Computed values

A chlorine dopant on a sulfur site (Cl_S) in Ag3VSSe3 [R3m] (1 in 4) was studied in vdW-DF2, where its total magnetic moment per cell equals 0.999 μB and its largest atomic spin magnetic moment equals 1.070 μB. The (110) surface of AuSnSb2 [I-42d] (9.0 Å film) was studied in HSE06, where its electron affinity (EA) equals 4.51 eV. A chromium dopant on a molybdenum site (CrMo) in Nb4MoSi3 [C2/c] (1 in 4) was studied in SevenNet-0 (machine-learned potential), where its substitution energy equals 0.38 eV. Within HISS+SOC, the (11-20) facet of ordered Ga0.75Al0.25P0.25As0.75 [P3m1] (5.9 Å film) is found to have a calculated lowest direct bandgap of 1.804 eV. Within r²SCAN+rVV10, CoSi [C2/m] (remark: doubtful: it includes the strain energy of another functional's geometry) is found to have a ΔHf of -0.39 eV per atom. When CoSi (P213) is measured, the formation enthalpy is -94.59 kJ/mol (298 K, Knudsen effusion mass spectrometry). The (101) facet of Fe5Ir [P4/mmm] (10.7 Å film) was studied in r²SCAN+rVV10, where its electronic density of states near the Fermi level (within about 0.2 eV) equals 0.563 states/eV per atom, its spin polarisation in the vicinity of the Fermi level equals -40.03 % and its largest atomic spin magnetic moment equals 3.306 μB. Within PBEsol, a neutral titanium antisite on the germanium site (TiGe) in Ti5GeSi2 [Ama2] (32-atom cell, from the pure elements) is found to have a formation energy E_f of 3.03 eV. Sc2AlN3 [I4/mmm] was studied in HSE06, where its atomic volume equals 10.4 Å³/atom. HfRhAl [Pnma] was studied in r2SCAN, where its calculated energy band gap equals 0.00 eV. An indium dopant on a zinc site (InZn) (site 2 of 2) in ordered Mg0.5Zn0.5O [C222] (1 in 12) was studied in r²SCAN+D3(BJ)-ATM, where its substitution energy equals 1.34 eV. Within HSE06, a neutral Zr vacancy in Zr2O [P-31m] (27-atom cell, Zr-rich) (remark: doubtful: it includes the strain energy of another functional's geometry) is found to have a formation energy E_f of 3.50 eV. The (110) surface of Sr2GeO4 [P21/m] (7.9 Å film) was studied in PBEsol, where its electron affinity (EA) equals 1.44 eV. Within PBEsol, a lead dopant on a molybdenum site (PbMo) in rhombohedral MoB2 (1 in 8) is found to have an electronic density of states near the Fermi level (within about 0.4 eV) of 0.291 states/eV per atom. Within PBEsol, Sb substituting for Ti in corundum-type Ti2O3 [R-3c] (1 in 16) is found to have a substitution energy of 6.32 eV. Within PBEsol+DMFT, MnCu2Al Heusler alloy is found to have a max. long-lived d moment (PM state) of 3.334 μB and a maximum equal-time d-shell moment of 3.507 μB. A neutral zirconium vacancy defect (VZr) (14-fold site) in Zr6MnSn2 [P-62m] (27-atom cell, from the pure elements) was studied in PET-OMat-S (machine-learned potential), where its formation energy E_f equals 2.84 eV. Within PBEsol, a cadmium dopant on an aluminum site (CdAl) (3-fold site) in Mg3FeAl9Si5 [P-62m] (1 in 18) (remark: doubtful) is found to have a substitution energy of 0.86 eV. Within PBEsol, the (11-20) facet of MgTiN2 [R-3m] (4.5 Å film) is found to have a VBM depth below vacuum of 3.94 eV. Within BEEF-vdW, the (010) facet of V5Mn6Ge [Cmmm] (12.0 Å film) (remark: doubtful: the result may owe much to the strain of another method's geometry) is found to have a largest atomic spin magnetic moment of 2.999 μB. A 2D sheet of ordered W0.5Mo0.5SSe [C2/m] (1 layer) was studied in r²SCAN+D3(BJ), where its cleavage energy Ecl equals 0.43 J/m². Co6AlGe [P4/mmm] was studied in r2SCAN, where its unit cell dimension a equals 3.997 Å and its length of lattice vector c equals 5.658 Å. The neutral boron self-interstitial (B_i) in Ga4BAs5 [I-4] (40-atom cell) was studied in HSE06, where its calculated largest eigenvalue gap in the neighborhood of the Fermi level equals 1.444 eV and its calculated energy of the lowest unoccupied state relative to the highest occupied state equals 0.000 eV. Within optB88-vdW, a neutral indium antisite on the gallium site (InGa) (site 1 of 2) in ordered BaIn0.5Ga1.5 [Fmmm] (24-atom cell, from the pure elements) (remark: doubtful: it includes the strain energy of another functional's geometry) is found to have a formation energy E_f of 0.30 eV. A chromium dopant on a germanium site (CrGe) (site 1 of 2) in ordered Sn0.5GeSi1.5N4 [Pm] (1 in 4) was studied in MS2, where its total magnetic moment per cell equals 2 μB and its largest atomic spin magnetic moment equals 1.781 μB. A neutral carbon vacancy defect (VC) (site 1 of 6) in Ta3Nb2TiC6 [P1] (24-atom cell) was studied in r2SCAN, where its electronic density of states near the Fermi level (within about 0.4 eV) equals 0.318 states/eV per atom. The (11-20) surface of NaYTl2Cl6 [R-3] (15.0 Å film) was studied in HISS, where its VBM depth below vacuum equals 7.98 eV. L12 VPd3 was studied in PBEsol+DMFT, where its max. long-lived d moment (PM state) equals 1.606 μB and its maximum equal-time d-shell moment equals 2.376 μB. A 2D sheet of Pt3Sn2SeS9 [Cm] (1 layer) was studied in SCAN+rVV10 (remark: doubtful), where its VBM depth below vacuum equals 6.09 eV. Within r²SCAN+SOC, Zr2Co12GaSi6 [Pm] (close pair) (remark: doubtful: it includes the strain energy of another functional's geometry) is found to have a pair interaction energy E_int (negative values indicate attraction) of 0.525 eV. A neutral francium vacancy defect (VFr) in Fr2MoCl6 [Fm-3m] (36-atom cell) was studied in r²SCAN+D3(BJ) (remark: doubtful: the cells may differ in a second way, such as a distortion that only some of them made, so their differences needn't come from the stated change), where its electronic density of states near the Fermi level (within about 0.4 eV) equals 0.357 states/eV per atom. The (100) facet of CoNiGe [Pmc2_1] (9.4 Å film) was studied in r2SCAN, where its mean nearest-neighbour distance equals 2.374 Å, its slab thickness d between the centres of the outermost atoms equals 8.077 Å and its smallest interatomic separation equals 2.337 Å. Within HSE06, an indium dopant on a tin site (InSn) in CdGa2SnO6 [C2/c] (1 in 4) (remark: doubtful: it includes the strain energy of another functional's geometry) is found to have a substitution energy of 2.80 eV.